First-principles data

Tl2SnS3 [#63] by DFT (r2SCAN) => G-modulus 7 GPa, tensile modulus 19 GPa
Nb5Ga3 [#140] by DFT (r2SCAN) => G-modulus 85 GPa, tensile modulus 220 GPa
CrAl3 [#139] by DFT (r2SCAN) => G-modulus 90 GPa, tensile modulus 208 GPa
wurtzite CdSe by r²SCAN+rVV10 => G-modulus 14 GPa, tensile modulus 39 GPa [experiment: shear modulus = 15.3 GPa, Young's modulus = 41 GPa (polycrystal, 298 K)]
ordered AlSb0.5P0.5 [#122] by r²SCAN+rVV10 => G-modulus 41 GPa, tensile modulus 103 GPa
ZnGaPS [#160] by r²SCAN+rVV10 => G-modulus 46 GPa, tensile modulus 118 GPa
CoPd8 [#139] by DFT (r2SCAN) => G-modulus 65 GPa, tensile modulus 174 GPa
YCo2Ge2 [#139], non-spin-polarized by DFT (r2SCAN) => G-modulus 84 GPa, tensile modulus 210 GPa
In2Ga4O9 [#2] by DFT (r2SCAN) => G-modulus 66 GPa, tensile modulus 175 GPa
CaGe2 [#164] by DFT (r2SCAN) => G-modulus 34 GPa, tensile modulus 85 GPa
RbBaI3 [#148] by DFT (r2SCAN) => G-modulus 3 GPa, tensile modulus 7 GPa
SrGeSe2 [#26] by r²SCAN+rVV10 => G-modulus 27 GPa, tensile modulus 68 GPa
hexahydroborite (Ca[B(OH)4]2·2H2O) by r²SCAN+rVV10 => G-modulus 20 GPa, tensile modulus 51 GPa
Ag2InGaTe4 [#82] by DFT (r2SCAN) => G-modulus 16 GPa, tensile modulus 42 GPa
PbSiF6 [R-3] by DFT (r2SCAN) => G-modulus 12 GPa, tensile modulus 31 GPa
Na3Sc2IrO6 [C2/m] by DFT (r2SCAN) => G-modulus 65 GPa, tensile modulus 166 GPa
LuWO4 [#2] by r²SCAN+U => G-modulus 67 GPa, tensile modulus 177 GPa
TaWB2 [#38] by DFT (r2SCAN) => G-modulus 216 GPa, tensile modulus 532 GPa
Ta2V2C3 [#12] by DFT (r2SCAN) => G-modulus 144 GPa, tensile modulus 361 GPa
CuMg2InSe4 [#8] by r²SCAN+rVV10 => G-modulus 18 GPa, tensile modulus 49 GPa
C15 TaV2 [#227] by DFT (r2SCAN) => G-modulus 32 GPa, tensile modulus 91 GPa [experiment: shear modulus = 47.8 GPa (10 K, resonant ultrasound spectroscopy); TaV2 (alloy, Im-3m): Young's modulus = 143.8 GPa (295 K, resonant ultrasound spectroscopy)]
Mn2FeSbO6 [R3] by r²SCAN+U => G-modulus 63 GPa, tensile modulus 168 GPa
Dy3CrS6 [#58] by DFT (r2SCAN) => G-modulus 50 GPa, tensile modulus 128 GPa
Magnéli phase V5O9 [P-1] by DFT (r2SCAN) => G-modulus 97 GPa, tensile modulus 252 GPa
RbTl2Bi [#225] by r²SCAN+rVV10 => G-modulus 6 GPa, tensile modulus 18 GPa
Li3FeSi2O7 [#4] by DFT (r2SCAN) => G-modulus 39 GPa, tensile modulus 95 GPa
Pb3CdSe4 [R-3m] by r²SCAN+rVV10 => G-modulus 24.7 GPa, tensile modulus 65 GPa
B2 MnZn by DFT (r2SCAN) => G-modulus 38 GPa, tensile modulus 100 GPa
Ti4SnSb [P-6m2] by DFT (r2SCAN) => G-modulus 51 GPa, tensile modulus 133 GPa
MoAlB MAB phase by DFT (r2SCAN) => G-modulus 154 GPa, tensile modulus 377 GPa [experiment: shear modulus = 151.2 GPa (layered orthorhombic MoAlB, ceramic, 300 K, resonant ultrasound spectroscopy), Young's modulus = 372.9 GPa (layered orthorhombic MoAlB, ceramic, 300 K, resonant ultrasound spectroscopy)]
Zn2Ge2AsP3 [#5] by DFT (r2SCAN) => G-modulus 52 GPa, tensile modulus 129 GPa
Li6OsN4 [#137] by DFT (PBEsol) => G-modulus 66 GPa, tensile modulus 157 GPa